Computed values

At the GFN1-xTB (tight binding) level, AgCuBr2 (silver copper bromide) in R3m, rhombohedral (uniaxial strain ε = +1.5% along [0001]) shows an E(ε) − E(0) of 0.678 meV per atom and a uniaxial normal stress (compression negative) of 0.536 GPa.
At the rVV10 level, GaSb (gallium antimonide) in P4/mmm, tetragonal shows a mean density of states in a window of roughly ±0.2 eV centred on E_F of 0.543 states/eV per atom and a mean Fermi speed of 9.588 10⁵ m/s.
According to r²SCAN, trigonal BaSi2 (under an applied pressure of 2 GPa) has a mean density of states in a window of roughly ±0.2 eV centred on E_F of 0.350 states/eV per atom.
According to LDA, a sheet of Pt2SSe3 (remark: doubtful) has an IP of 5.60 eV.
At the PBEsol level, pyrite-type RuS2 in Pa-3 shows a V/N of 14.5 Å³/atom. When it is measured, the volume is 14.72 Å³/atom (diffraction).
At the rev-vdW-DF2 level, ordered W0.5Mo0.5SeTe in P3m1, trigonal ((0001) in-plane biaxial strain of -1%) shows a calculated minimum direct band gap of 1.216 eV.
According to GFN1-xTB (tight binding), SiC in P-6m2, hexagonal (uniaxial strain ε = -2% along [1-100]) (remark: doubtful: this method may have relaxed the cell to another structure than the given one) has a hole effective mass (harmonic mean over directions) of 2.151 mₑ. In the lab, unstrained SiC (4H, P63mc) shows a hole mass of 1 m_e (300 K).
At the PBEsol level, Sr2ZnMoO6 in Fm-3m shows a crystal density of 5.830 g/cc, an average nearest-neighbor distance of 2.096 angstrom, an a-axis lattice constant of 7.899 angstrom and an avg. NN distance at the Zn site (6 neighbors) of 2.045 angstrom.
At the SevenNet-l3i5 (machine-learned potential) level, Sc2CuO4 (scandium copper oxide) in R3m, rhombohedral (remark: doubtful: it relaxed to a cell whose proportions differ from the given one's by over 8%) shows an elastic constant C44 of 41.38 GPa, a Voigt-Reuss-Hill Poisson ratio ν_VRH of 0.377, an aggregate compressional wave velocity V_P of 7.093 km s⁻¹, a polycrystalline shear wave velocity of 3.155 km s⁻¹ and a θ_D from elastic constants of 456.9 K.
At the PBEsol level, a two-dimensional crystal of CrPCl (uniaxially strained in-plane by +3%, normal to a shortest lattice vector) (remark: doubtful) shows an IP of 6.07 eV.
According to PBEsol, SnGe2 (tin germanide) in C2/m, monoclinic ((001) in-plane biaxial strain of +2%) has a mean density of states in a window of roughly ±0.2 eV centred on E_F of 0.064 states/eV per atom, an E(ε) − E(0) of 6.613 meV per atom and an average in-plane stress (tensile positive) of 2.001 GPa.
According to HSE06, Ga3PAs2 in I-4m2, tetragonal (lattice parameters set to Al3PAs2 values) has a calculated minimum direct band gap of 1.736 eV.
According to PBEsol, ordered Pt2Ge0.75Si0.25 in Pmm2, orthorhombic has an E_form of -0.30 eV atom⁻¹.
At the GW (G0W0@PBE) level, YGaO3 (yttrium gallium oxide) in R-3c, rhombohedral shows a calculated bandgap energy of 5.41 eV.
According to rSCAN, La3Ni2B2N3 in I4/mmm (-1.2% biaxial strain in the (001) plane) has a calculated bandgap energy of 0.00 eV. As measured, unstrained La3Ni2B2N3 (I4/mmm) has a band gap of 0 eV (a metal, no gap).
At the SevenNet-l3i5 (machine-learned potential) level, Ni4InSi (nickel indium silicide) in P-6m2, hexagonal shows a Hill-averaged shear modulus G_H of 17.65 GPa, an E_VRH of 51.05 GPa, an elastic constant C11 of 211.4 GPa, an elastic constant C12 of 204.3 GPa, an elastic constant C13 of 86.96 GPa and an elastic constant C33 of 261.1 GPa.
According to r²SCAN, a two-dimensional crystal of GaInSe3 (gallium indium selenide) has a conduction band minimum below the vacuum level of 5.85 eV.
At the LDA level, ordered WSe0.5Te1.5 in P3m1, trigonal (uniaxial strain ε = -1.5% along [1-100]) shows a calculated bandgap energy of 0.73 eV.
At the PBEsol level, ZnMgGeO4 in Imma, orthorhombic shows a longest O–X distance (X = first-shell neighbor) of 2.155 angstrom.
At the PET-MAD-S 1.6+D3(BJ) (machine-learned potential) level, ordered AlSe0.75S0.25 in P3m1, trigonal shows a V/N of 24.1 Å³/atom.
At the SevenNet-l3i5 (machine-learned potential) level, intermetallic NbMn2Al in Fm-3m, cubic (lattice parameters set to VMn2Al values) (remark: without LO-TO splitting) shows a top zone-centre optical mode of 400 cm-1.
At the PBE level, ordered Hg0.25Zn0.75S0.875Se0.125 in P3m1, trigonal ((11-20) in-plane biaxial strain of +1%) shows an a-axis lattice constant of 3.974 angstrom, a lattice constant c of 26.42 angstrom, a crystal density of 5.087 g/cc, an average nearest-neighbor distance of 2.398 angstrom, a d_min(S–first shell) of 2.357 angstrom and a longest S–X distance (X = first-shell neighbor) of 2.569 angstrom.
According to PBE+U, Mg2TiFe3O8 (magnesium titanium iron oxide) in C2/c, monoclinic has a V/N of 11.2 Å³/atom.
According to MACE-MPA-0 (machine-learned potential), CaBe2Ge2-type Pt2SrAs2 ((001) in-plane biaxial strain of +3%) has a V/N of 21.0 Å³/atom.